Computed values

Na2HgO2 (I4/mmm, #139)
functional: DFT (r2SCAN)
E_f: -1.22 eV per atom

Ga3P2As (P3m1)
functional: DFT (PBEsol)
Debye temperature (elastic): 395.2 K

hexagonal close-packed zinc
functional: DFT (r2SCAN)
remark: doubtful
DOS near EF (about ±0.2 eV): 0.167 states/eV per atom
Fermi-surface average of vF: 15.26 10⁵ m/s

BaAlGeH (P3m1), at 2 GPa
functional: PET-MAD-S 1.6 (machine-learned potential)
remark: without LO-TO splitting
highest-frequency Γ mode without LO–TO splitting: 1329 cm-1
experimental value: BaAlGeH (P3m1) at ambient pressure: highest zone-centre phonon = 1250 cm⁻¹ (powder, infrared and inelastic neutron scattering)

Si2CSn (Fmm2)
functional: DFT (r2SCAN)
E_f: 0.39 eV per atom

delafossite CuAlO2 (R-3m), +0.75% uniaxial strain along [11-20]
functional: PET-OMAD-S (machine-learned potential)
volume: 10.0 A^3/atom
experimental value: unstrained CuAlO2 (R-3m): volume = 10.04 Å³/atom (diffraction)

MnP-type platinum silicide
functional: PET-OMAD-S (machine-learned potential)
Hill shear modulus: 66.19 GPa
E_Hill: 177.8 GPa
Voigt-Reuss-Hill Poisson ratio ν_VRH: 0.343
polycrystalline longitudinal sound velocity: 4.711 km/s
polycrystalline shear wave velocity: 2.305 km/s
Debye temperature (elastic): 313.4 K

NaCl-type scandium monosulfide
functional: DFT (r2SCAN)
remark: doubtful
intrinsic resistivity at 300 K: 34.5 μΩ cm
experimental value: resistivity = 20 μΩ cm (300 K)